monoclinic CuBr2 (copper(II) bromide) in C2/c, #15 / DFT-HSE06 / calculated E_g (direct) 0.61 eV
orthorhombic IF7 (iodine heptafluoride) in Aea2, #41 / r2SCAN+rVV10 / magnetic moment 0.00 Bohr magnetons per atom
orthorhombic NaAlF4 (sodium tetrafluoroaluminate) in Cmcm, #63 / r2SCAN+rVV10 / bulk elastic modulus 77 GPa
cubic Cs2BeF4 (cesium tetrafluoroberyllate) in Fd-3m, #227 / DFT-PBE / crystal density 4.11 g/cm³ / energy above the convex hull of competing phases 204 meV per atom / atomization energy per atom 4.25 eV per atom
rhombohedral LaIn(BO3)2 in R-3c, #167 / DFT-r2SCAN / magnetic moment 0.00 Bohr magnetons per atom
Li13Mg2Si3 in P6/mmm / DFT-PBE / enthalpy of formation -0.19 eV per atom
BeP2O6 in P6/mcc / r2SCAN+rVV10 / volume 17.9 A^3/atom; vs experimental value: BeP2O6 (P21/c): volume = 11.51 Å³/atom (diffraction)
rhombohedral Ra2BiNbO6 in R-3, #148 / DFT-HSE06 / volume 16.2 A^3/atom
orthorhombic NaZnGa in Cmcm, #63 / DFT-r2SCAN / magnetic moment 0.00 Bohr magnetons per atom
tetragonal Na5Hg3 in I4/mcm, #140 / DFT-PBE / calculated energy gap 0.00 eV
monoclinic CsNbOBr4 in C2, #5 / DFT-HSE06 / calculated E_g (direct) 2.88 eV
FeVO3 in C2/m / r2SCAN+rVV10 / crystal density 5.09 g/cm³ / energy above the convex hull of competing phases 46 meV per atom / atomization energy per atom 5.87 eV per atom / DOS at E_F 0.39 per eV per atom
orthorhombic ordered Ba0.5Sr0.5HfTe3 in Pmc2_1, #26 / r2SCAN+rVV10 / crystal density 6.89 g/cm³ / energy above the convex hull of competing phases 29 meV per atom / atomization energy per atom 4.65 eV per atom
Rb2MnBr4 in I4/mmm / r2SCAN+rVV10 / enthalpy of formation -1.68 eV per atom
rhombohedral Sr2PH in R-3m, #166 / DFT-r2SCAN / calculated E_g (direct) 1.75 eV
orthorhombic Fe3O2F5 in Cmmm, #65 / r2SCAN+U / crystal density 3.70 g/cm³ / energy above the convex hull of competing phases 89 meV per atom
α-gallium oxide in R-3c, #167 / DFT-r2SCAN / crystal density 6.46 g/cm³ / energy above the convex hull of competing phases 18 meV per atom / atomization energy per atom 4.91 eV per atom; vs experimental value: density = 6.44 g/cm³ (α, X-ray density); Ga2O3 (C2/m): cohesive energy = 4.94 eV per atom (heats of formation)
tetragonal ZnCN2 (zinc cyanamide) in I-42d, #122 / r2SCAN+D4 / crystal density 3.40 g/cm³ / energy above the convex hull of competing phases -126 meV per atom
monoclinic BiGa(BO3)2 in C2, #5 / DFT-HSE06 / magnetic moment 0.00 Bohr magnetons per atom
monoclinic Ag2AuSbTe3 in Cc, #9 / DFT-HSE06 / calculated energy gap 0.90 eV
orthorhombic Co2RhSn2 in Pmc2_1, #26 / DFT-r2SCAN / volume 16.0 A^3/atom
NbSeCl in P-3m1 / vdW-DF-cx / crystal density 5.61 g/cm³ / energy above the convex hull of competing phases -1 meV per atom / DOS at E_F 0.10 per eV per atom
CeRhSi in P213 / DFT-r2SCAN / magnetic moment 0.00 Bohr magnetons per atom
wurtzite-derived Mg2PN3 / DFT-r2SCAN / crystal density 3.12 g/cm³ / atomization energy per atom 4.65 eV per atom